HSEsol predicts that the (001) surface of Sr2PdIn2 in C2/m (11.0 Å film) has a calculated energy gap of 0.00 eV.

OFR2 predicts that cesium dibromoiodate(I) in R$\bar{3}$m has a calculated energy gap of 2.08 eV.

SOGGA11 predicts that GaAl$_{3}$Ba$_{2}$O$_{8}$ in P3 has a calculated energy gap of 4.71 eV.

HISS+SOC predicts that the (010) surface of barium magnesium tetrafluoride in Cmcm (14.4 Å slab) has a calculated energy gap of 9.75 eV. As measured, bulk BaMgF4 (Cmc21) has an optical gap of 9.5 eV (absorption onset from transmission and excitation spectra).

DFT-HSE06 gives ZnSe in Pmmn a calculated energy gap of 2.36 eV. As measured, ZnSe (sphalerite, F-43m) has a band gap of 2.58 eV (at Γ).

DFT-r2SCAN predicts that the (110) surface of Heusler InAu$_{2}$Y (9.7 Å slab) has a calculated energy gap of 0.00 eV.

DFT-PBEsol predicts that Ag$_{4}$CuRh$_{4}$ in Imm2 has a calculated energy gap of 0.00 eV.

DFT-HSE06 predicts that the (110) surface of TiTa4W5 in P4/mmm (4.5 Å film) has a calculated energy gap of 0.00 eV.